Computed values

Compound; Space group; System; Method; Remark; Result; experiment
L10 NiFe; P4/mmm, tetragonal; biaxially strained by +0.5% in the (110) plane; vdW-DF2; -; magnetic moment 1.62 μB/atom; unstrained Fe0.5Ni0.5 (alloy, Fm-3m): saturation moment per atom 1.69 μB (experimental value quoted from Swartzendruber et al.)
Nb2W3C2N3; P-6m2; -; PBEsol; -; resistivity at 300 K 45.7 μΩ cm; -
BaCu2TiO3Se; P1; -; r2SCAN; -; "lowest optical phonon at the zone centre (negative if imaginary) 81.67 cm⁻¹; mean electronic relative permittivity 5.718; long-wavelength refractive index (mean over directions) 2.391"; -
LaPt2CuSi2; P-3m1, trigonal; -; MACE-MPA-0 (machine-learned potential); -; "elastic constant C44 28.51 GPa; Poisson's ratio (Hill average) 0.403; longitudinal speed of sound in a polycrystal 3.970 km/s; transverse speed of sound in a polycrystal 1.601 km/s; elastic Debye temperature 206.4 K"; -
RhAsSe; P213; at 20 GPa; r2SCAN; -; "lowest optical phonon at the zone centre (negative if imaginary) 138.1 cm⁻¹; mean electronic relative permittivity 16.91; long-wavelength refractive index (mean over directions) 4.112; birefringence (extraordinary less ordinary index) 0.000"; -
NaCaIrH6; F-43m, cubic; -; MACE-MPA-0 (machine-learned potential); -; formation energy -0.62 eV/atom; -
InGaAl2N3As; Cm, monoclinic; -; HSE06; -; calculated band gap 1.26 eV; -
Hf2SnSSe5; P3m1, trigonal; -; r²SCAN+D3(BJ); -; lowest optical phonon at the zone centre (negative if imaginary) 17.43 cm⁻¹; -
ordered TiTa0.5Nb1.5; Cmmm, orthorhombic; -; PET-OMAD-S (machine-learned potential); -; bulk modulus 129 GPa; -
LaSc2LuO6; P3m1, trigonal; -; r2SCAN; without LO-TO splitting; highest zone-center phonon 654 cm-1; -
AlNi; Cmmm, orthorhombic; -; HISS; -; volume 13.5 Å³/atom; AlNi (Pm-3m): volume 11.96 Å³/atom (diffraction)
ZrAl3-type Pd3In; I4/mmm, tetragonal; biaxially strained by -2% in the (100) plane; PBEsol; -; "energy relative to the unstrained cell 8.518 meV/atom; mean in-plane stress, positive in tension -4.606 GPa"; -
ordered In0.4Ga0.2Al0.4Sb; R3m, rhombohedral; 1 GPa; HSE12; -; calculated band gap 0.89 eV; -
Ga2In2Te5Se; Cm; -; rVV10; -; bulk modulus 30 GPa; -
Cd2HgSe3; Cc, monoclinic; biaxially strained by +0.75% in the (001) plane; HSEsol; -; volume 28.3 Å³/atom; -
half-Heusler HfIrAs; -; -; PBEsol; -; bulk modulus 174 GPa; -
Pb3HgSTe3; Amm2, orthorhombic; -; optB86b-vdW; -; calculated band gap 0.50 eV; -
rock-salt GaP; Fm-3m; -; LDA; -; formation energy -0.06 eV/atom; GaP (F-43m): formation enthalpy -103 kJ/mol, or -0.535 eV per atom (from red phosphorus, at 298 K, by solution calorimetry in liquid tin)
Ga2NSb; Pmc2_1, orthorhombic; 6 GPa; r²SCAN+D3(BJ)-ATM; -; density of states within about 0.2 eV of the Fermi level 0.163 states/eV per atom; -
SrNa2SiS3Se; Cm, monoclinic; -; PBEsol; without LO-TO splitting; highest zone-center phonon 507 cm-1; -
ordered Sn0.5Ge0.5S0.5Te0.5; Cm, monoclinic; -; SevenNet-0 (machine-learned potential); doubtful: it relaxed to a cell whose proportions differ from the given one's by over 8%; lowest optical phonon at the zone centre (negative if imaginary) 35.76 cm⁻¹; -
CdSn3O4; Amm2, orthorhombic; -; v2-sregTM; -; density of states within about 0.2 eV of the Fermi level 0.056 states/eV per atom; -
YAg2Zn2; I4/mmm, tetragonal; biaxially strained by -2.4% in the (110) plane; r2SCAN; without LO-TO splitting; highest zone-center phonon 249 cm-1; -
KPbIrH6; F-43m, cubic; -; LC-ωPBE; -; calculated band gap 7.80 eV; -